Computed values

- TiW2 intermetallic [Fmmm, orthorhombic]: DFT-PBE density of states within about 0.2 eV of the Fermi level 0.977 states/eV per atom, mean Fermi velocity 4.662 10⁵ m/s
- ScGe2NbO6 [Amm2, orthorhombic]: MACE-MPA-0 (machine-learned potential) volume 14.3 Å³ per atom
- GaInN2 [Cm]: DFT (LDA) energy relative to the P3m1 order -19.56 meV/atom
- ordered GaAs0.5Sb0.5 [P3m1, trigonal]: DFT-PBEsol volume 25.6 Å³ per atom
- ZrCoGe2Si2 [C2, monoclinic]: DFT-PBEsol density of states within about 0.2 eV of the Fermi level 0.597 states/eV per atom
- Hf4TiCN4 [R3m, rhombohedral], +0.75% uniaxial strain along [11-20]: DFT-PBE volume 11.5 Å³ per atom
- barium titanium tin oxide Ba2TiSnO6 [P4/mmm, tetragonal]: RPBE theoretical band gap 1.88 eV
- Sc2InBi3 [P-6m2]: PET-OMat-S (machine-learned potential) bulk modulus 43 GPa
- titanium tungsten molybdenum sulfide Ti2W2MoS10, two-dimensional structure, on the lattice of Nb2W2MoS10: DFT-HSE06 theoretical band gap 0.46 eV
- MgCdSSe [P3m1, trigonal]: SevenNet-l3i5 (machine-learned potential) volume 26.5 Å³ per atom
- sulvanite-type Cu3NbS4 [P-43m]: DFT-PBEsol volume 20.0 Å³ per atom [experimental value: volume = 20.80 Å³/atom (294 K, diffraction)]
- YCrAsS [P4/nmm, tetragonal], on the lattice of LaCrAsS: DFT-PBE density of states within about 0.2 eV of the Fermi level 0.252 states/eV per atom, largest spin moment on one atom 3.029 μB